Crystal & Space group & Case & Method & Remark & Computed band gap [eV] & experiment \\
\hline
Rb$_{2}$AuCl & Cmcm, orthorhombic & - & HSE06 & - & 0.76 & - \\
Hf$_{3}$Ag$_{2}$AuZn$_{6}$ & Immm, orthorhombic & - & HSE06 & - & 0.00 & - \\
LaCr2Si2C & P4/mmm & +1% uniaxial strain along [001], other dimensions held & r²SCAN & - & 0.00 & - \\
BaSrSeSO$_{8}$ & P3m1, trigonal & - & HSE06 & - & 6.21 & - \\
Ga$_{4}$NPAs$_{2}$ & Amm2, orthorhombic & - & OFR2 & - & 0.00 & - \\
YSc$_{2}$Ga$_{3}$N$_{6}$ & P$\bar{3}$m1, trigonal & - & RS-DDH & - & 1.17 & - \\
SnSiGe$_{2}$ & Pmm2, orthorhombic & -0.8% strain applied along the [100] axis & WC & - & 0.00 & - \\
InGa$_{3}$PSb$_{2}$As & Pmm2, orthorhombic & ε = -3% along [001], all other strain components zero & PBEsol & - & 0.00 & - \\
Mg$_{2}$RhAl$_{3}$ & R$\bar{3}$m, rhombohedral & - & M06-SX & - & 0.00 & - \\
K$_{2}$HgSe & Fm$\bar{3}$m, cubic & - & WC & - & 1.74 & - \\
Pb4S3Se & Pmmn & - & M06-2X & - & 3.66 & - \\
ZnHgSe$_{2}$ & Cm, monoclinic & - & AM05+U & doubtful: the gap is so narrow that the bands may be crossed or inverted & 0.08 & - \\
C$_{3}$Si$_{2}$ & I4$_{1}$/amd, tetragonal & - & HSE06 & - & 0.00 & - \\
gamma-Ni$_{2}$SiO$_{4}$ & - & -0.8% biaxial strain parallel to (110) & PBEsol & - & 0.79 & - \\
CuCNS & P6$_{3}$mc, hexagonal & +1.8% [0001]/[1$\bar{1}$00] shear strain & DD-r2SCANH & - & 3.82 & unstrained CuCNS (P63mc): band gap 3.6 eV \\
CuPt-ordered In$_{2}$PAs & - & - & HSE06 & - & 0.76 & - \\